crystal; space group; system; functional; average volume per atom [A^3/atom]; experiment
Ti4NbV3Si4; I-42m, No. 121; -; DFT-r2SCAN; 14.9; -
VNi; P4/nmm, No. 129; -; PET-OMat-S (machine-learned potential); 12.0; -
Ru2AgCu3; Amm2, No. 38; pressure: 6 GPa; r2SCAN+rVV10; 12.8; -
TiRh2Si; Fmmm, No. 69; -; WC; 13.6; -
MnReIr10; C2/m, No. 12; -; HSE12; 14.0; -
L10 VIr; P4/mmm; -; DFT-r2SCAN; 13.6; volume 13.79 Å³/atom (diffraction)
Sr5MgO6; C2/m, No. 12; +2% biaxial strain parallel to (100); DFT-PBEsol; 16.0; -
BaSr5SSe3Te2; Cm, No. 8; -; DFT-PBEsol; 32.1; -